In the lab, ZnO (phase not stated) shows a band gap of 3.37 eV (intrinsic ZnO). According to B3LYP, B1 zinc monoxide has a calculated electronic band gap of 2.89 eV. According to HSE06+D3, As2S3 in P21/c has a magnetization M of 0.00 Bohr magnetons per atom. Experimentally, Sr2CaWO6 (P21/c) has a volume of 13.84 Å³/atom (293 K, diffraction). According to r²SCAN, Sr2CaWO6 in P21/c has a V/N of 13.8 Å^3/atom. At the r²SCAN level, the (1 1 0) surface of potassium lithium sulphate (KLiSO4) in Pna21 shows a VBM depth below vacuum of 6.34 eV. According to r²SCAN, Th5AsS4 in Immm has a magnetization M of 0.00 Bohr magnetons per atom. At the r2SCAN+rVV10 level, NaCl-type scandium monobismuthide shows an incompressibility of 66 GPa. At the r²SCAN level, Mg3Se2S in P-3m1 shows a calculated electronic band gap of 2.55 eV. At the r2SCAN+rVV10 level, Cs2Ag2ZrSe4 in C222 shows a formation energy per atom of -1.16 eV per atom. At the r2SCAN+rVV10 level, MnIr5 in P2/m shows a ρ of 20.15 g/cm^3, a formation energy with respect to competing phases of 17 meV atom⁻¹, an atomization energy per atom of 7.00 eV per atom and a density of states at the Fermi energy of 0.76 per eV per atom. According to G₀W₀@r2SCAN (with r2SCAN's spin-orbit coupling added), B-type lutetium sesquioxide has a calculated lowest direct G₀W₀ quasiparticle gap including SOC of 6.23 eV and a calculated minimum direct gap minus fundamental gap from G0W0 with spin-orbit coupling of 0.02 eV. At the r²SCAN level, barium copper tin selenide (BaCu2SnSe4) in P3121 shows a formation energy per atom of -0.87 eV per atom. At the r2SCAN+rVV10 level, Sc2Pd in Fd-3m shows an incompressibility of 98 GPa. In the lab, AlTaO4 (alumotantite, Pbcn) shows a density of 7.47 g/cm³. At the r²SCAN level, aluminum orthotantalate (AlTaO4) in C2/m shows a ρ of 6.41 g/cm^3, a formation energy with respect to competing phases of 7 meV atom⁻¹ and an atomization energy per atom of 7.02 eV per atom. At the Boltzmann equation in r2SCAN+U level, copper(II) metavanadate (CuV2O6) in P-1 (remark: without scattering by spins) shows a κ_L,max/κ_L,min at 300 K from the r²SCAN+U phonon BTE of 2.87, a lattice thermal conductivity along the least conductive direction at 300 K (BTE, r2SCAN+U) of 2.73 W/m-K and an orientation-averaged phonon thermal conductivity at T = 300 K from r²SCAN+U Boltzmann transport calculations of 5.25 W/m-K. According to HSE, Y2CTe in R-3m has a V/N of 22.2 Å^3/atom. According to r2SCAN+rVV10, AgPS in Pnma has a V/N of 20.4 Å^3/atom.